{"formula": "AlGa3BAs5", "sg": "Imm2, #44", "case": "Sn replacing Al, substituted fraction x = 1/5", "xc": "PBEsol", "calculated widest gap near the Fermi level [eV]": 0.436, "calculated gap between filled and empty levels [eV]": 0.000}
{"formula": "NaSeAsS", "sg": "Cc", "case": "Mg substituting for Na, 1 in 8", "xc": "PBEsol+D3(BJ)", "remark": "doubtful", "calculated widest gap near the Fermi level [eV]": 0.321}
{"formula": "FeTi2O5 (iron dititanate)", "sg": "P-1, #2", "case": "neutral vacant Ti site, periodic cell with 32 atoms", "xc": "r2SCAN0", "calculated widest gap near the Fermi level [eV]": 4.718, "calculated gap between filled and empty levels [eV]": 4.718, "net spin moment of the cell [μB]": 0.000, "largest spin moment on one atom [μB]": 4.181}
{"formula": "CuBC4N4 (copper(I) tetracyanoborate)", "sg": "P-43m, #215", "case": "In replacing B, substituted fraction x = 1/4", "xc": "r2SCAN+D3(BJ)", "calculated widest gap near the Fermi level [eV]": 3.303, "calculated gap between filled and empty levels [eV]": 3.303}
{"formula": "Sn4Ge2STe5", "sg": "P3m1", "case": "neutral Sn vacancy (site 2 of 4), 36-atom cell", "xc": "HSE12s", "calculated widest gap near the Fermi level [eV]": 0.526, "calculated gap between filled and empty levels [eV]": 0.000}
{"formula": "Ge (germanium)", "case": "substitutional Rh impurity, substituted fraction x = 1/32", "xc": "HSE06", "calculated widest gap near the Fermi level [eV]": 0.435, "calculated gap between filled and empty levels [eV]": 0.000}
{"formula": "MnMgLi2F6", "sg": "R3, #146", "case": "Pb replacing Li (site 1 of 2), substituted fraction x = 1/8", "xc": "r2SCAN", "calculated widest gap near the Fermi level [eV]": 1.795, "calculated gap between filled and empty levels [eV]": 1.437}
{"formula": "zinc-blende beryllium selenide", "xc": "r2SCAN-L", "calculated widest gap near the Fermi level [eV]": 3.034, "calculated gap between filled and empty levels [eV]": 3.034, "measured": "band gap = 4.3 eV (adamantine, 300 K)"}
{"formula": "ilmenite-type magnesium metagermanate", "case": "C replacing Ge, substituted fraction x = 1/8", "xc": "r2SCAN+D3(BJ)-ATM", "calculated widest gap near the Fermi level [eV]": 3.929, "calculated gap between filled and empty levels [eV]": 3.929, "measured": "undoped MgGeO3 (Pbca): optical gap = 5.68 eV (polycrystal, 295 K, diffuse reflectance)"}
{"formula": "W2SeTe3", "sg": "P-3m1, #164", "xc": "LDA", "calculated widest gap near the Fermi level [eV]": 0.393, "calculated gap between filled and empty levels [eV]": 0.393}
{"formula": "Cs2AgF5", "sg": "P4/mmm", "case": "Ba substituting for Cs, 25% Ba", "xc": "LDA", "remark": "doubtful: the cells may be in different spin or electronic states, so their differences needn't come from the stated change", "calculated widest gap near the Fermi level [eV]": 3.273, "calculated gap between filled and empty levels [eV]": 0.000}
{"formula": "InGa4AlP6", "sg": "Pmm2", "xc": "HSE06", "calculated widest gap near the Fermi level [eV]": 2.196, "calculated gap between filled and empty levels [eV]": 2.196}
{"formula": "ZnCd3S3Te", "sg": "P1, #1", "xc": "evGW0@r2SCAN", "calculated widest gap near the Fermi level [eV]": 1.510, "calculated gap between filled and empty levels [eV]": 1.510}
{"formula": "Al4In2AsSb5", "sg": "P1, #1", "case": "Zn replacing In (next to 1 As and 3 Sb), substituted fraction x = 1/4", "xc": "HSE06", "calculated widest gap near the Fermi level [eV]": 0.829, "calculated gap between filled and empty levels [eV]": 0.000}
{"formula": "HfSe3", "sg": "P21/m", "xc": "HSE06+D3(BJ)", "calculated widest gap near the Fermi level [eV]": 0.683, "calculated gap between filled and empty levels [eV]": 0.683, "measured": "band gap = 1.02 eV"}
{"formula": "CdLiRbS2", "sg": "C2/m, #12", "xc": "DD-RSH-CAM", "calculated widest gap near the Fermi level [eV]": 3.882, "calculated gap between filled and empty levels [eV]": 3.882}
{"formula": "monoclinic Lu2O3", "sg": "C2/m", "xc": "HSE06", "calculated widest gap near the Fermi level [eV]": 5.693, "calculated gap between filled and empty levels [eV]": 5.693, "measured": "Lu2O3 (Ia-3): band gap = 5.5 eV"}
{"formula": "CdZn3S2Te2", "sg": "P3m1", "xc": "HSE06", "calculated widest gap near the Fermi level [eV]": 1.311, "calculated gap between filled and empty levels [eV]": 1.311}
{"formula": "BaO2 (barium peroxide)", "sg": "Cmce, #64", "case": "neutral vacant Ba site (site 1 of 2), periodic cell with 24 atoms", "xc": "r2SCAN+D3(BJ)-ATM", "calculated widest gap near the Fermi level [eV]": 2.986, "calculated gap between filled and empty levels [eV]": 0.207}
{"formula": "Al2In5As7", "sg": "I-4m2, #119", "case": "Pb replacing In (site 1 of 3), substituted fraction x = 1/10", "xc": "HSE06", "calculated widest gap near the Fermi level [eV]": 0.367, "calculated gap between filled and empty levels [eV]": 0.000}
{"formula": "CaZn7O8", "sg": "P3m1", "case": "Hg substituting for Zn (site 3 of 3), 7.14% Hg", "xc": "mBJ", "calculated widest gap near the Fermi level [eV]": 2.320, "calculated gap between filled and empty levels [eV]": 2.320}
{"formula": "LaSr2SbO6", "sg": "P2_1/c, #14", "case": "neutral vacant Sb site, periodic cell with 40 atoms", "xc": "HSE06", "calculated widest gap near the Fermi level [eV]": 2.593, "calculated gap between filled and empty levels [eV]": 0.061, "net spin moment of the cell [μB]": 5, "largest spin moment on one atom [μB]": 0.840}
{"formula": "AgAlSe2 (silver aluminum selenide)", "sg": "P-4m2, #115", "xc": "HSE06", "calculated widest gap near the Fermi level [eV]": 1.803, "calculated gap between filled and empty levels [eV]": 1.803, "measured": "AgAlSe2 (chalcopyrite, I-42d): band gap = 2.55 eV"}
{"formula": "Pb4SSe3", "sg": "Imm2, #44", "case": "neutral vacant Se site (site 1 of 2), periodic cell with 32 atoms", "xc": "LC-ωPBE", "calculated widest gap near the Fermi level [eV]": 2.909, "calculated gap between filled and empty levels [eV]": 2.909}
{"formula": "BaSe3 (barium triselenide)", "sg": "Cmcm, #63", "case": "As replacing Se (5-fold site), substituted fraction x = 1/24", "xc": "DD-RSH-CAM", "calculated widest gap near the Fermi level [eV]": 1.342, "calculated gap between filled and empty levels [eV]": 1.342, "net spin moment of the cell [μB]": 1, "largest spin moment on one atom [μB]": 0.323, "measured": "undoped BaSe3 (P-421m): band gap = 1.6 eV (powder, optical absorption edge)"}
{"formula": "Ga6InP7", "sg": "R3, #146", "case": "neutral vacant P site (site 3 of 3), periodic cell with 28 atoms", "xc": "r2SCAN", "calculated widest gap near the Fermi level [eV]": 1.113, "calculated gap between filled and empty levels [eV]": 0.000}
{"formula": "GaSc2Y3N6", "sg": "Cm, #8", "case": "neutral vacant N site (next to 1 Sc and 5 Y), periodic cell with 36 atoms", "xc": "HSE06", "calculated widest gap near the Fermi level [eV]": 1.203, "calculated gap between filled and empty levels [eV]": 0.000}
{"formula": "RhKRb2Cl6", "sg": "P-3m1, #164", "case": "neutral vacant Cl site, periodic cell with 30 atoms", "xc": "HSE06", "calculated widest gap near the Fermi level [eV]": 2.786, "calculated gap between filled and empty levels [eV]": 2.786, "net spin moment of the cell [μB]": 1, "largest spin moment on one atom [μB]": 0.742}
{"formula": "chalcopyrite copper gallium diselenide", "sg": "I-42d, #122", "case": "S replacing Se, substituted fraction x = 1/16", "xc": "DD-PBE0", "calculated widest gap near the Fermi level [eV]": 0.942, "calculated gap between filled and empty levels [eV]": 0.942, "measured": "undoped CuGaSe2 (chalcopyrite, I-42d): band gap = 1.67 eV (direct)"}
{"formula": "Al2GaSb3", "sg": "P2, #3", "xc": "PBEsol", "calculated widest gap near the Fermi level [eV]": 0.627, "calculated gap between filled and empty levels [eV]": 0.627}
{"formula": "GaIn2P3", "sg": "P-4m2, #115", "case": "neutral vacant P site (site 4 of 4), periodic cell with 24 atoms", "xc": "HSE06", "calculated widest gap near the Fermi level [eV]": 0.934, "calculated gap between filled and empty levels [eV]": 0.000}
{"formula": "InNbO4 (indium niobate)", "sg": "P2/c, #13", "xc": "DD-r2SCANH", "calculated widest gap near the Fermi level [eV]": 5.626, "calculated gap between filled and empty levels [eV]": 5.626}